DFT results

hexagonal B₄C₄LiNa₃ (P-6m2, No. 187)
functional: DFT (PBEsol)
remark: doubtful: the gap is so narrow that the bands may be crossed or inverted
calculated energy gap: 0.1 eV

tetragonal AlCo₂Ir (P4/mmm, No. 123), (110) face, film thickness 7.4 Å
functional: DFT-LDA
magnetic moment: 0.3 μB/atom

monoclinic AgAuSn₂ (P2₁/m, No. 11), (010) face, film thickness 6.5 Å
functional: WC
remark: doubtful
density of states N(E) averaged over approximately EF ± 0.2 eV: 0.394 states/eV per atom

cubic FMg₂N (Fd-3m, No. 227)
functional: mBJ
median photon energy of the optical transitions: 10.31 eV

Rb3AuSn4 (Pmmn), (100) surface, 17.7 Å film
functional: DFT (PBEsol)
remark: doubtful: the gap is so narrow that the bands may be crossed or inverted
calculated energy gap: 0.1 eV

AgF₅K, (100) film, ~13 Å thick, indexed on the ordered crystal's axes
functional: vdW-DF3-opt1
density of states N(E) averaged over approximately EF ± 0.2 eV: 0.072 states/eV per atom

hexagonal GeS (P6₃mc, No. 186)
functional: rev-vdW-DF2
calculated energy gap: 0.0 eV
experiment: GeS (orthorhombic): band gap = 1.6 eV (indirect)

monoclinic LuO₄V (P2/c, No. 13)
functional: DFT (PBEsol)
cell volume per atom: 11 Å³ per atom
experiment: LuO4V (I41/amd): volume = 12.80 Å³/atom (298 K, diffraction)

tetragonal Ga₆LaSc (P4/mmm, No. 123), In incorporated on the Ga sublattice (InGa) (next to 8 Ga and 4 La), substituted fraction x = 1/24
functional: r2SCAN+SOC
ΔE_sub: 0.2 eV

tetragonal GeHf₂ (I4/mcm, No. 140), Mn incorporated on the Ge sublattice (MnGe), substituted fraction x = 1/8
functional: SCAN+rVV10
remark: doubtful: it includes the strain energy of another functional's geometry
ΔE_sub: 2.8 eV

monoclinic Br₂ClCs₄H (P2/m, No. 10), I incorporated on the Br sublattice (IBr) (site 2 of 2), substituted fraction x = 1/8
functional: TASK
calculated largest energy gap near the Fermi level: 5.532 eV
calculated electronic gap between occupied and empty levels: 5.532 eV

tetragonal InRh₂Si (P4/mmm, No. 123), neutral Rh monovacancy (VRh), 32 atoms per supercell, pure elements as reference
functional: DFT (PBEsol)
E_f: 1.7 eV